Calculated properties

crystal, symmetry, case, functional, remark, theoretical lowest direct bandgap [eV], experimental value
LaYO₃, P3m1, +2% uniaxial strain along [0001], HSE06@PBE, doubtful, 5.986, -
cubic SrHfO3, Pm-3m, -, AM05, -, 3.992, "SrHfO3 (Pnma): band gap = 6.1 eV (film, spectroscopic ellipsometry)"
NaLiAl₂O₄, C2/m, +3.6% shear strain between [001] and [010], GW (G₀W₀@PBEsol), -, 8.322, -
Ga₇YP₈, P3m1, -, DFT (PBEsol), -, 1.092, -
HgBi2TiO6, P4mm, -, DFT (r2SCAN), -, 2.422, -
MgZn₂O₃, Cm, -, DFT (PBEsol), -, 1.323, "MgZn2O3 (alloy, P63mc): band gap = 3.99 eV (film, optical transmission)"
RbMnBi, P4/nmm, -, DFT (r2SCAN), -, 0.826, -
Pb₂ZrSnO₆, Amm2, -, HSE06@PBE, -, 3.401, -
spinel ZnSc₂O₄, -, -, hybrid DFT (HSE06), -, 4.876, -
Zn₄SnSiO₈, I-4, on the lattice of Zn4GeSiO8, DFT (PBE), -, 2.045, -
tetragonal BaTiO3, P4mm, +3.6% shear strain between [110] and [001], GW (G₀W₀@PBE), "doubtful: the cells may differ in a second way, such as a distortion that only some of them made, so their differences needn't come from the stated change", 4.125, "unstrained BaTiO3 (tetragonal, P4mm): smallest direct gap = 3.05 eV (single crystal, 298 K, from k^2 extrapolation, optical absorption edge)"
alpha-HgI₂, P4₂/nmc, +1.2% biaxial strain in the (001) plane, PBE+D3(BJ), -, 1.021, "unstrained HgI2 (red tetragonal, P42/nmc): band gap = 2.1 eV (300 K)"
MgZn₃O₄, P3m1, -1.2% biaxial strain in the (0001) plane, HSE06@PBE, -, 2.986, "Mg0.25Zn0.75O (alloy, wurtzite, P63mc): band gap = 3.8 eV (film, 300 K, optical absorption)"
zinc-blende TiC, F-43m, -, DFT (PBE), -, 0.384, -
KBiHf2O6, Pmm2, at 7.5 GPa, DFT (PBEsol), -, 3.658, -
Ca₃SiS, Imma, -, WC, -, 0.577, -
InGaAl₂N₄, Pm, -, DFT-LDA, -, 1.726, -
Cs₂SiF₆, Fm-3m, -, r2SCAN+D3(BJ), -, 8.223, -
Ge3Si3N8, Pm, +1.5% uniaxial strain along [100], HSE06@PBE, -, 4.830, -
cubic AlP, -, -, HSE06@PBE, -, 4.165, "smallest direct gap = 3.62 eV (zincblende, 300 K, excitonic gap, photoluminescence)"
rock-salt KBr, Fm-3m, -, hybrid DFT (HSE06), -, 5.722, band gap = 7.4 eV
CuGaW₂O₈, P2, -1.2% uniaxial strain along [001], DFT (PBEsol), -, 0.640, -
MgZnO₂, Cm, -, HSE06@PBE, -, 3.712, "MgZnO2 (alloy, P63mc): band gap = 4.5 eV (film)"
antifluorite Na₂S, -, -, GW (G₀W₀@PBE), -, 4.172, -